crystal  space group  case  method  remark  result  observed
W3MoS12  P4  -  DFT-PBEsol  -  theoretical electronic band gap 0.93 eV  -
rhombohedral C2 Ta1 W1  R-3m  uniaxial strain ∥ [1-100]: -0.8%  PET-OMat-S (machine-learned potential)  -  strain energy 0.806 meV atom⁻¹; uniaxial stress (tension positive) -3.151 GPa  -
GeBiSbTe4  -  sheet  DFT-PBEsol  -  theoretical electronic band gap 0.34 eV  -
CsCl-type MnNi  -  -  DFT-r2SCAN  -  density of electronic states g(E) within roughly 0.2 eV on either side of the Fermi level 0.494 states/eV per atom; mean Fermi speed 4.806 10⁵ m/s; spin polarization ratio near the Fermi energy -38.54 %; max. atomic spin moment ms 3.827 μ_B  -
In2AlAsSb2  F222  -1.5% biaxial strain in the (001) plane  DFT-PBEsol  -  density of electronic states g(E) within roughly 0.2 eV on either side of the Fermi level 0.406 states/eV per atom; avg. in-plane stress (+ = tension) -1.830 GPa  -
RbAu5  P6/mmm  -  revPBE  doubtful: it includes the strain energy of another functional's geometry  formation enthalpy -0.18 eV/atom  -
double perovskite Sr2NiTeO6  C2/m  -  DFT-r2SCAN  -  max. atomic spin moment ms 1.684 μ_B  -
orthorhombic Nb2 Se5  Pmm2  -  DFT-PBEsol  -  formation enthalpy -0.38 eV/atom  -
Zn3Cu5O8  P4mm  -  r2SCAN+rVV10  doubtful  density of electronic states g(E) within roughly 0.4 eV on either side of the Fermi level 0.329 states/eV per atom; spin polarization ratio near the Fermi energy -12.87 %  -
tetragonal Nb1 O4 S2 Sr2 Zr1  I4/m  -  DFT (LDA)  -  N(EF) 0.195 states/eV per atom  -
InGa3Se3S  P3m1  at 4 GPa  LDA+SOC  -  hole effective mass (harmonic mean over directions) 0.237 m₀  -
orthorhombic O6 Pb2 Ti1 Zr1  Pmm2  -  DFT-PBE  -  wavenumber of the lowest-lying optical phonon at the Brillouin zone centre (negative if imaginary) 45.21 cm^-1; average electronic part of the relative permittivity 6.146; directionally averaged long-wavelength refractive index 2.479  PbZr0.5Ti0.5O3 (alloy, P4mm): refractive index = 2.54 (film, ellipsometry at 633 nm); PbZr0.5Ti0.5O3 (perovskite, P4mm): electronic permittivity = 5.64 (film, spectroscopic ellipsometry)